Computed values

Task: estimate the r²SCAN+rVV10 result for In2MgSe2S2 [R-3m, No. 166].
Answer: atomic volume 26 A^3/atom

Task: estimate the r2SCAN result for Ti6Na2C3O6 [C2/m, No. 12].
Answer: atomic volume 11 A^3/atom

Task: estimate the HSE06 result for Zn6Cu12Ge5TeSe24 [C2, No. 5].
Answer: atomic volume 23 A^3/atom

Task: estimate the r2SCAN result for FeSiAsP [Pnma].
Answer: atomic volume 15 A^3/atom

Task: estimate the r2SCAN result for Ac2BaO4 [Cmcm, No. 63].
Answer: atomic volume 20 A^3/atom

Task: estimate the r²SCAN+rVV10 result for NiZr19Br19 [R-3].
Answer: atomic volume 25 A^3/atom

Task: estimate the r2SCAN result for W3MnMgN5 [P63mc, No. 186].
Answer: atomic volume 10 A^3/atom

Q: What does PBEsol give for Pt2RhMo3 [Pmma, No. 51]?
A: The atomic volume is 15 A^3/atom.

Task: estimate the r2SCAN result for β-ZnP2 [P21/c].
Answer: atomic volume 20 A^3/atom
In experiments on ZnP2 (P43212), the volume is 19.82 Å³/atom (diffraction).

Q: What does PBEsol give for BeNi2Ta [P63/mmc, No. 194]?
A: The atomic volume is 12 A^3/atom.

Task: estimate the r²SCAN+rVV10 result for GaCuSiTe4 [I-4, No. 82].
Answer: atomic volume 28 A^3/atom

Q: What does HSE06 give for TiLuLaO5 [Pnma, No. 62]?
A: The atomic volume is 14 A^3/atom.

Task: estimate the HSE06+D3 result for Cd7Zn2OHSe2S6Cl [Cmc21, No. 36].
Answer: atomic volume 22 A^3/atom

Task: estimate the HSE06+D3 result for CdMgTe2 [I-42d, No. 122].
Answer: atomic volume 33 A^3/atom

Task: estimate the r2SCAN result for Cu2ZnSe2 [P-4m2].
Answer: atomic volume 19 A^3/atom

Task: estimate the r²SCAN+rVV10 result for TaGaCs2Se4S [C2/m, No. 12].
Answer: atomic volume 35 A^3/atom

Q: What does r2SCAN give for TiLaClF6 [P21/m, No. 11]?
A: The atomic volume is 16 A^3/atom.

Q: What does r²SCANh give for NbCuAg15P15N32 [P1, No. 1]?
A: The atomic volume is 11 A^3/atom.

Task: estimate the r²SCAN+rVV10 result for TlBi4V5W4O32 [P1].
Answer: atomic volume 13 A^3/atom

Q: What does r2SCAN give for La3Sc2Ga3O12 [Ia-3d]?
A: The atomic volume is 13 A^3/atom.

Q: What does r2SCAN give for Nb24O25 [P4/mmm, No. 123]?
A: The atomic volume is 12 A^3/atom.

Task: estimate the HSE06 result for wurtzite-stannite CZGS [Pmn21, No. 31].
Answer: atomic volume 19 A^3/atom

Task: estimate the r2SCAN result for Pd9Si2 [Pnma, No. 62].
Answer: atomic volume 15 A^3/atom

Task: estimate the r²SCANh result for IrSiS [P21/c, No. 14].
Answer: atomic volume 16 A^3/atom

Q: What does r2SCAN give for Ga2Ir2Si [Pbcn, No. 60]?
A: The atomic volume is 15 A^3/atom.

Task: estimate the HSE06 result for GeSiS4 [I-4, No. 82].
Answer: atomic volume 24 A^3/atom

Task: estimate the HSE06 result for Mg3FeO4 [Pm-3m].
Answer: atomic volume 10 A^3/atom

Q: What does vdW-DF3-opt2 give for CsCu2Sb [C2/m]?
A: The atomic volume is 30 A^3/atom.

Q: What does r2SCAN give for CoNiGe [P63/mmc]?
A: The atomic volume is 12 A^3/atom.

Task: estimate the r2SCAN result for Zr2NS2 [P-3m1, No. 164].
Answer: atomic volume 18 A^3/atom

Task: estimate the r²SCAN+rVV10 result for Cs3CaSn2Br9 [P-3c1].
Answer: atomic volume 38 A^3/atom

Q: What does HSEsol give for Y7Cu16Sc8GaTe32 [P1]?
A: The atomic volume is 27 A^3/atom.